DFT results

DFT-LDA gives cubic BaTiO3 [Pm-3m] (at 12 GPa) a volume of 12 Å³/atom. When BaTiO3 (Pm-3m) at ambient pressure is measured, the volume is 13.14 Å³/atom (298 K, diffraction).
DFT (r2SCAN) gives AgPtAu6 [I4/mmm, No. 139] ((110) plane strained biaxially by +2.25%) a volume of 17 Å³/atom.
SevenNet-l3i5 (machine-learned potential) predicts that SrMg2PbTe4 [P2/m] (remark: without LO-TO splitting) has a highest phonon wavenumber at q = 0 (without LO–TO splitting) of 182 cm^-1.
SG4 gives MgHg4Zn2S7 [Imm2, No. 44] a directionally averaged hole effective mass (harmonic mean) of 0.182 m0.
PET-OMat-S (machine-learned potential) gives ZrNi2Cd3 [P6/mmm, No. 191] a lowest optical phonon frequency at Γ (imaginary shown as negative) of -55.40 cm^-1.
DFT (PBEsol) gives Rh4Co5 [I4/mmm, No. 139] an a of 7.644 Å, a c lattice constant of 3.661 Å, a ρ_calc of 10.97 g cm⁻³ and a mean nearest-neighbour (NN) spacing of 2.479 Å.
DFT (r2SCAN) predicts that GaB3NPAs2 [Cm, No. 8] has a conduction-band effective mass of 0.45 m0.
DFT (PBEsol) gives KV2S2O [P4/mmm, No. 123] an E_f of -1.5 eV/atom.